| formula | symmetry | case | functional | remark | result | lab value |
|---|---|---|---|---|---|---|
| monoclinic HfZrH4 | C2/m | neutral vacant Zr site (Va_Zr), cell size N_atoms = 24 | PBE | - | mean outward shift of the defect site's first shell of neighbours 0.012 Å; largest shift of a host atom 0.024 Å | - |
| rhombohedral YSc2AlN4 | R3m | (11-20) surface, t_film = 4.8 Å | PBE | - | surface energy 2.2 J/m2 | - |
| cubic Si7C | P-43m | neutral vacant Si site (Va_Si) (next to 1 C), cell size N_atoms = 32 | r²SCAN | - | density of states within about 0.4 eV of the Fermi level 0.182 states/eV per atom | - |
| R8 Si | R-3 | (10-11) surface, 5.8 Å slab, dangling bonds saturated with H | PBE | - | distance between the film's outermost nuclei other than H 4.758 Å; shortest distance between two atoms other than H 2.326 Å | - |
| NbV2SnO8 | Immm | - | r²SCAN | doubtful: the cell and its end members may not have kept one structure | energy of mixing from VSnO4 and NbVO4 in the Cmmm structure 16.88 meV/atom | - |
| tetragonal CdSe | P4/nmm | - | MACE-MPA-0+D3(BJ) (machine-learned potential) | - | volume 26 Å³/atom | CdSe (P63mc): volume = 28.05 Å³/atom (diffraction) |
| monoclinic ZnPS3 | C2/m | sheet, 1 ML | HSE06@PBE | - | electron affinity 3.3 eV | - |
| trigonal CdZn2S3 | P3m1 | Sb incorporated on the Cd sublattice (Sb_Cd), substituted fraction x = 1/4 | PBEsol | doubtful: the moment doesn't fit the electron count, so bands are partly filled on this k-mesh | net spin moment of the cell 0.887 μB; largest spin moment on one atom 0.182 μB | - |
| orthorhombic CdSn5O6 | Pmm2 | - | rVV10 | - | density of states within about 0.4 eV of the Fermi level 0.124 states/eV per atom | - |
| Li2AgCd | - | (100) film, roughly 11 Å in thickness, a {110} face of the cubic parent, outermost silver substituted with copper | PBEsol | doubtful | density of states within about 0.2 eV of the Fermi level 0.402 states/eV per atom | - |
| rhombohedral In2PSb | R-3m | - | MACE-MPA-0 (machine-learned potential) | - | elastic constant C44 34.90 GPa; Poisson's ratio (Hill average) 0.324; longitudinal speed of sound in a polycrystal 3.635 km/s; transverse speed of sound in a polycrystal 1.856 km/s; elastic Debye temperature 211.9 K | - |
| trigonal Mg4STe3 | P3m1 | neutral vacant Mg site (Va_Mg) (site 2 of 4), cell size N_atoms = 32 | AM05 | doubtful: the moment doesn't fit the electron count, so bands are partly filled on this k-mesh | net spin moment of the cell 0.638 μB; largest spin moment on one atom 0.206 μB | - |
| rhombohedral BaSrO2 | R-3m | (11-20) surface, t_film = 5.7 Å | HSE06@PBE | - | computed band gap 2.3 eV | - |
| HfTiN2 | P4/mmm | neutral Ti-on-Hf antisite, 32-atom cell | PBE | - | density of states within about 0.4 eV of the Fermi level 0.415 states/eV per atom | - |
| Si2CGe | R3m | P substituting for Ge, 1 in 7 | PBEsol | - | density of states within about 0.4 eV of the Fermi level 0.214 states/eV per atom | - |
| rhombohedral GeSb2Te4 | R3m | sheet, 1 ML | LDA | doubtful | electron affinity 4.9 eV | - |
| monoclinic Ga7P6As | Cm | Al incorporated on the Ga sublattice (Al_Ga) (site 2 of 4), substituted fraction x = 1/14 | PW91 | doubtful: it includes the strain energy of another functional's geometry | substitution energy -0.5 eV | - |
| rhombohedral MgCdZn4O6 | R3 | - | PBE+D3(BJ) | - | electron effective mass 0.16 m_e | - |
| orthorhombic Mo3ReS8 | Pmm2 | As incorporated on the S sublattice (As_S) (site 3 of 4), 6.25% As substitution | rev-vdW-DF2 | doubtful: the average over energy may be far from the value at the Fermi level itself, and can even change the other way | density of states within about 0.4 eV of the Fermi level 0.286 states/eV per atom | - |
| beta-Ge3N4 | P63/m | (0001) surface, t_film = 4.6 Å | HSE06@PBE | - | computed smallest direct gap 1.609 eV | - |
| rutile MgF2 | P42/mnm | (100) surface, t_film = 6.9 Å | PBEsol | - | surface energy 0.8 J/m2 | - |
| trigonal In3P2Sb | P3m1 | (11-20) surface, t_film = 8.6 Å | PBEsol | - | mean distance to the nearest neighbour 2.574 Å; distance between the film's outermost nuclei 7.700 Å; shortest distance between two atoms 2.512 Å | - |
| orthorhombic Si3C | Pmn21 | (100) surface, t_film = 8.4 Å | r²SCAN | - | density of states within about 0.2 eV of the Fermi level 0.150 states/eV per atom | - |
| PbCdTe2 | R-3m | (10-10) surface, 7.8 Å film | HSE06 | - | ionization potential 5.3 eV | - |
| orthorhombic Ru2Si | Pnma | (001) surface, t_film = 7.4 Å | MACE-MPA-0 (machine-learned potential) | - | surface energy 2.3 J/m2 | - |
| trigonal Hf3TaSe7Te | P3m1 | Nb incorporated on the Ta sublattice (Nb_Ta), substituted fraction x = 1/4 | PET-OMat-S (machine-learned potential) | doubtful: it includes the strain energy of another functional's geometry | substitution energy -0.1 eV | - |
| orthorhombic In2PBr | Pmn21 | - | PET-OMAD-S (machine-learned potential) | - | bulk modulus 28 GPa | - |
| trigonal Sn2GeSeTe2 | P3m1 | - | PET-OMat-S (machine-learned potential) | - | volume 30 Å³/atom | - |
| rhombohedral NaLiNb2O6 | R3 | Hg incorporated on the Li sublattice (Hg_Li), substituted fraction x = 1/4 | PBE | doubtful | substitution energy 4.9 eV | - |
| orthorhombic K2NaAlAsP | Ima2 | - | PBE | - | density 2.408 g/cm³; mean distance to the nearest neighbour 2.830 Å; lattice constant a 6.415 Å; lattice constant b 14.92 Å; lattice constant c 6.748 Å; mean distance from As to its 2 nearest neighbours 2.566 Å | - |
| In4TeSeS2 | Cm | sheet, 1 layer | vdW-DF-cx | - | computed band gap 1.5 eV | - |
| SnPbSTe | Cm | (010) surface, 6.6 Å film | PBE | - | surface energy 0.3 J/m2 | - |